Calculated properties

Formula	Space group	Case	Method	Remark	Result	expt.
HfSi5N8	I-4, no. 82	+3% biaxial strain in the (001) plane	SCAN+rVV10	-	calculated smallest valence-to-conduction band gap at the same k-point 3.703 eV	-
FeMn	Pm-3m, no. 221	-	DFT-PBEsol	-	heat of formation 0.09 eV per atom	-
SnAl2ZnN4	Pm, no. 6	-	DFT (r2SCAN)	-	calculated smallest valence-to-conduction band gap at the same k-point 1.239 eV	-
MoTi2Ge2Si4	C222, no. 21	-	DFT (r2SCAN)	-	density of states N(E) averaged over approximately E_F ± 0.2 eV 0.283 states/eV per atom	-
ZrTiIr6	Fm-3m	+1.6% uniaxial strain along [001], other dimensions held	DFT-PBEsol	-	calculated band gap 0.00 eV	-
CaLi2Al	P63/mmc	-	DFT (r2SCAN)	-	atomic volume 22.8 Å³/atom	-
Sn3Pd	Pmmn, no. 59	-1% biaxial strain in the (001) plane	MACE-MPA-0 (machine-learned potential)	-	atomic volume 23.7 Å³/atom	unstrained Sn3Pd (Cmce): volume = 22.45 Å³/atom (diffraction)
rock-salt LaN	Fm-3m	at 3 GPa	revTPSS	-	atomic volume 18.1 Å³/atom	LaN (Fm-3m) at ambient pressure: volume = 18.62 Å³/atom (diffraction)
NaBiTi2O6	R3	+2.4% biaxial strain in the (0001) plane	DFT (r2SCAN)	-	atomic volume 12.2 Å³/atom	-
Al2GaSb2As	I4mm	-	DFT (LDA)	-	calculated band gap 0.00 eV	-
CrZnO2	R-3m	-	DFT (r2SCAN)	-	calculated band gap 0.00 eV	-
Cu2YMnSe4	I-42m	-	MACE-MPA-0 (machine-learned potential)	-	frequency of the lowest Γ-point optical mode (negative values denote imaginary frequencies) 38.35 cm^-1	-
Pt7CoSi2	I4/mmm, no. 139	-	DFT (r2SCAN)	-	total magnetic moment per atom 0.28 μB per atom	-
AuCo3N	P-4m2, no. 115	-	PBEsol+SOC	not the ground state	largest on-site spin moment 1.226 Bohr magnetons; largest magnitude of the atomic orbital moment μ_L 0.081 Bohr magnetons	-
GaAlIr2Fe2Ti2	P-4m2, no. 115	-	DFT (r2SCAN)	-	K_0 233 GPa	-
MnCu2SiSe4	I-42m, no. 121	-	PBEsol+DMFT	-	maximum long-time d-shell magnetic moment in the paramagnetic phase 4.773 Bohr magnetons; max. d-shell μ_inst 4.798 Bohr magnetons	-
Pt2Ni3Co3	Pmmm, no. 47	-	HSE12s	-	calculated band gap 0.00 eV	-
PbTi2SnO6	Amm2	-1.5% uniaxial strain along [100], other dimensions held	DD-r2SCANH	-	calculated band gap 2.85 eV	-
stibnite (antimony(III) sulfide)	-	+1.5% shear strain between [001] and [010]	SevenNet-0+D3(BJ) (machine-learned potential)	-	strain energy per atom 0.427 meV/atom; shearing stress (τ) 0.396 GPa	-
Al5NbTi2	I4/mmm, no. 139	-	BEEF-vdW	doubtful: it includes the strain energy of another functional's geometry	heat of formation -0.40 eV per atom	-
ZnPb2S3	I4/mmm, no. 139	-	MACE-MPA-0 (machine-learned potential)	-	stiffness matrix element C11 55.45 GPa; stiffness matrix element C12 27.12 GPa; stiffness matrix element C13 3.11 GPa; stiffness matrix element C33 25.40 GPa; stiffness matrix element C44 -3.67 GPa	-
LiCu2Sc3	P4/mmm, no. 123	-	hybrid DFT (HSE06)	-	stiffness matrix element C33 58.03 GPa; stiffness matrix element C44 37.07 GPa; VRH Poisson's ratio 0.243; longitudinal sound speed in the polycrystalline material 4.970 km/s; v_t (polycrystal) 2.895 km/s; θ_D from elastic constants 358.9 K	-
MoTiZrO6	Cm, no. 8	on the lattice of HfZrMoO6	DFT-PBEsol	-	total magnetic moment per atom 0.22 μB per atom	-
Cd2Mg2CsAs3	Pmmm, no. 47	-	DFT (LDA)	doubtful: it includes the strain energy of another functional's geometry	heat of formation -0.50 eV per atom	-